| compound | space group | system | experiment | theory | remark | result |
|---|---|---|---|---|---|---|
| SrMgPt2Sn | I-4m2 | - | - | PBEsol | - | density of states within about 0.4 eV of the Fermi level 0.466 states/eV per atom |
| Hf4SSe6Te | Cm | - | - | optB88-vdW | doubtful: it includes the strain energy of another functional's geometry | formation energy -1.41 eV per atom |
| Mn2AlB2 | P4/mbm | - | Mn2AlB2 (Cmmm): ordered moment 0.71 μB (for Mn, at 1.6 K, by neutron diffraction) | HSE06 | - | density of states within about 0.4 eV of the Fermi level 0.153 states/eV per atom; spin polarisation near the Fermi level 6.85 %; largest spin moment on one atom 0.685 μB |
| Cu2AsCl | P3m1 | (11-20) surface, 8.3 Å film | - | r²SCAN | - | work function 5.46 eV |
| W2RhCo | I4/mmm | Ti at the W position, sublattice concentration 1/16 | - | HISS | - | density of states within about 0.4 eV of the Fermi level 0.420 states/eV per atom |
| pyrochlore Lu2Ti2O7 | Fd-3m | W substituting for Ti, 1 in 8 | - | DD-PBE0 | - | calculated widest gap near the Fermi level 2.589 eV; calculated gap between filled and empty levels 0.867 eV; net spin moment of the cell 2 μB |
| KInIBr2 | P1 | - | - | HSE06 | - | density 3.646 g/cm³; mean distance to the nearest neighbour 2.912 Å; lattice constant a 7.954 Å; lattice constant b 8.263 Å; lattice constant c 8.195 Å; mean distance from I to its 4 nearest neighbours 3.374 Å |
| YPt2Pd3 | C2/m | Zn at the Pt position (next to 6 Pd and 6 Pt), sublattice concentration 1/12 | - | r²SCAN | - | density of states within about 0.4 eV of the Fermi level 0.707 states/eV per atom |